First-principles data

Ti3VSi8 (space group #21), +1% (001) biaxial strain | CHGNet 0.3.0 (machine-learned potential) | cell volume per atom: 13.9 Å3/atom
ZrTiWSi6 (space group #3) | PET-OMAD-S (machine-learned potential) | cell volume per atom: 14.4 Å3/atom
PbBi5 (space group #189), pressure: 1.5 GPa | PBEsol | cell volume per atom: 29.4 Å3/atom
LiInO2 (space group P63/mmc) | MACE-MPA-0 (machine-learned potential) | cell volume per atom: 14.0 Å3/atom
In2AlSb3 (space group #156) | MACE-MPA-0+D3(BJ) (machine-learned potential) | cell volume per atom: 32.7 Å3/atom
SnSiO4 (space group C2), +1.5% biaxial strain in the (100) plane | SevenNet-0 (machine-learned potential) | cell volume per atom: 18.8 Å3/atom
cubic trilithium bismuthide, -0.75% [111] uniaxial strain | PBE+D3(BJ) | cell volume per atom: 17.5 Å3/atom
Ag3Ga3Sn2 (space group #25), pressure: 0.5 GPa | PET-OMat-S (machine-learned potential) | cell volume per atom: 20.6 Å3/atom
CaPb2 (space group #194), -1% (0001) biaxial strain | LDA | cell volume per atom: 28.7 Å3/atom
Si3Ge2Sn (space group P3m1), +3.6% biaxial strain in the (0001) plane | PBEsol | cell volume per atom: 24.5 Å3/atom
Hf2Ti3N5 (space group #139) | PBEsol | cell volume per atom: 10.2 Å3/atom
MoIrGe2 (space group #4), -2.4% (001) biaxial strain | MACE-MPA-0 (machine-learned potential) | cell volume per atom: 14.9 Å3/atom
simple cubic elemental silicon | PBE | cell volume per atom: 16.3 Å3/atom; vs experimental value: Si (Fd-3m): volume 20.02 Å³/atom (diffraction)
LuYOsMg (space group #216) | PET-MAD-S 1.6 (machine-learned potential) | cell volume per atom: 21.3 Å3/atom
Ge3C (space group P-4m2) | PBE | cell volume per atom: 17.6 Å3/atom
orthorhombic tridymite (silicon dioxide) (space group #20), +1.5% [100] uniaxial strain | PET-MAD-S 1.6 (machine-learned potential) | cell volume per atom: 15.1 Å3/atom; vs experimental value: unstrained SiO2 (C2221): volume 15.08 Å³/atom (diffraction)
Pd3Zn3Al2 (space group #25), pressure: 3 GPa | PET-OMat-S (machine-learned potential) | cell volume per atom: 14.4 Å3/atom
Bi2SeTe2 (space group #160) | MACE-MPA-0+D3(BJ) (machine-learned potential) | cell volume per atom: 32.1 Å3/atom
AuCuGe2 (space group #164) | PET-MAD-S 1.6 (machine-learned potential) | cell volume per atom: 17.3 Å3/atom
HgZn3S4 (space group #6), pressure: 4.5 GPa | PBEsol | cell volume per atom: 19.6 Å3/atom
cubic SrSnO3 (space group Pm-3m) | PBE | cell volume per atom: 14.1 Å3/atom; vs experimental value: SrSnO3 (Pnma): volume 13.13 Å³/atom (diffraction)
calcite lutetium orthoborate | PBEsol | cell volume per atom: 11.2 Å3/atom; vs experimental value: volume 11.31 Å³/atom (diffraction)
trigonal tellurium | PBEsol | cell volume per atom: 31.9 Å3/atom; vs experimental value: volume 33.77 Å³/atom (diffraction)
beta-zinc diphosphate | PBE | cell volume per atom: 11.2 Å3/atom; vs experimental value: Zn2P2O7 (C2/c): volume 11.02 Å³/atom (350 K, diffraction)